First-principles data

1. CaCo$_2$Si$_3$ (space group I4/mmm, No. 139): r2SCAN meta-GGA (remark: the magnetic order is undecided) largest atomic magnetic moment 0.17 Bohr magnetons, μ_0M_s 0.02 T, magnitude of the spin polarization at the Fermi level 2 %, energy of the lowest non-ferromagnetic order relative to the ferromagnetic state 1 meV per magnetic atom
2. moganite (SiO2) (space group C2/c): r2SCAN+rVV10 V/N 12.1 Å^3/atom; vs measured: volume = 12.67 Å³/atom (298 K, diffraction)
3. Ca$_2$PN$_3$ (space group Cmce, No. 64), $\mathrm{C_{N}}$: r2SCAN, against HSE06's band edges donor level below the CBM 3.25 eV, depth ΔE of the deepest defect level from the closer of E$_c$ and E$_v$ 1.09 eV, acceptor transition level of the dopant relative to the valence-band maximum 1.09 eV
4. GeSi$_2$O$_6$ (space group C2, No. 5): HSE06 hybrid DFT computed energy gap 6.79 eV
5. Nb10C7 (space group C2/m): r2SCAN meta-GGA Wulff shape elongation 1.06, degree of flatness of the equilibrium particle shape 1, Wulff area fraction of the main facet family 55 %, Wulff-averaged surface energy 2.20 J/m², formation energy of a 5 nm nanoparticle -0.361 eV atom⁻¹, equilibrium morphology sphericity 0.85
6. BaSn$_3$O$_4$ (space group P$\bar{6}$2c, No. 190), start: r²SCAN: G0W0 from r2SCAN min. E$_g$^dir (G0W0, r2SCAN start) 3.13 eV, difference between the direct and fundamental band gaps (G0W0 from r2SCAN) 0.00 eV
7. wurtzite-derived zinc titanium nitride, temperature: 300, carriers: electrons, doping: 19: r2SCAN meta-GGA best-to-worst-axis S²σ ratio at 300 K from AMSET, at the electron concentration that maximizes the best-axis S²σ 1.7, ZT at optimal n-type doping (T = 300 K, assumed κ$_L$) 0.32, electron DP constant 0.3 eV, high-frequency dielectric constant ε$_∞$ used in the AMSET calculation 7.2, zero-frequency dielectric constant ε(0) given to AMSET 14.7
8. Ce$_2$MgCu$_2$ (space group P4/mbm, No. 127): r2SCAN meta-GGA V/N 23.4 Å^3/atom
9. BaRh$_2$Si$_9$ (space group C2/c, No. 15): DD-r2SCANH with spin-orbit coupling computed energy gap 0.24 eV
10. La$_2$Ni$_2$Te (space group P6$_3$/mmc, No. 194): r2SCAN+rVV10 net magnetization 0.00 μB per atom
11. BaGaN (111) surface (space group P4/nmm, No. 129): r2SCAN meta-GGA surface formation energy 0.47 J/m²
12. Ni$_2$Mn$_3$O$_8$ (space group C2/m, No. 12): HSE06 hybrid DFT V/N 9.9 Å^3/atom
13. NaBiTe$_2$ (space group R$\bar{3}$m, No. 166): evGW0 computed energy gap 1.80 eV
14. TiAuAl2 (space group P4/mmm): r2SCAN meta-GGA modulus of elasticity in shear 50 GPa, Young's modulus of elasticity 134 GPa
15. GeNdPd2(101) slab (space group Pnma): RPBE DFT-RPBE adsorption energy E$_{ads}$ of H -0.32 eV
16. Ta$_{11}$WSi$_{24}$ (20$\bar{1}$) surface (space group C2, No. 5): r2SCAN meta-GGA surface formation energy 2.24 J/m²